DFT results

## Ba3Np2O9V (#9)
r2SCAN+U results
net spin moment: 0.07 μB/atom

## Cu2Pd3Ti4 (#12)
r²SCAN results
net spin moment: 0.00 μB/atom

## Ga5Mn2V (#139)
r²SCAN results
net spin moment: 0.55 μB/atom

## Eu2MgO7Si2 (#113)
r²SCAN results
net spin moment: 1.17 μB/atom
lab value: saturation moment per atom 1.1 μB (powder, M(H) up to 9 T at 1.8 K)

## Co7Mg4Sb6 (#229)
r²SCAN results
net spin moment: 0.03 μB/atom

## LiNa4Ni5O10 (#12)
r2SCAN+U results
net spin moment: 0.00 μB/atom

## Mg2N4ReSr (#31)
r²SCAN results
net spin moment: 0.00 μB/atom

## C3Ge3Mn2V4 (#15)
r²SCAN results
net spin moment: 0.00 μB/atom

## GeLa3 (#62)
r²SCAN results
net spin moment: 0.26 μB/atom

## C8H16MnN6O8 (#14)
r2SCAN+rVV10 results
net spin moment: 0.13 μB/atom

## Cl8H2NaRe (#2)
r2SCAN+rVV10 results
net spin moment: 0.00 μB/atom

## NbO7V2 (#205)
r2SCAN+U results
net spin moment: 0.10 μB/atom

## InRu2Sc (#225)
r²SCAN results
net spin moment: 0.10 μB/atom

## Cs2Li2PaSe4 (#12)
r2SCAN+rVV10 results
net spin moment: 0.00 μB/atom

## La6NRh2 (#14)
r²SCAN results
net spin moment: 0.08 μB/atom

## AgGaV (#129)
r²SCAN results
net spin moment: 0.00 μB/atom

## BFe2Ir (#63)
r²SCAN results
net spin moment: 1.40 μB/atom

## PTeU (#139)
r²SCAN results
net spin moment: 0.00 μB/atom
lab value: saturation moment per atom 0.4567 μB (5 K, spontaneous moment from easy-axis magnetisation)

## NiRh3 (#123)
r²SCAN results
net spin moment: 0.00 μB/atom

## CrV11 (#65)
r²SCAN results
net spin moment: 0.00 μB/atom

## LaMnInS3 (P21/m)
r2SCAN+rVV10 results
net spin moment: 0.00 μB/atom

## InLaMnTe3 (#62)
r2SCAN+rVV10 results
net spin moment: 0.00 μB/atom

## AgO6WZn2 (#1)
r²SCAN results
net spin moment: 0.00 μB/atom

## CuF4Hg (#140)
r²SCAN results
net spin moment: 0.00 μB/atom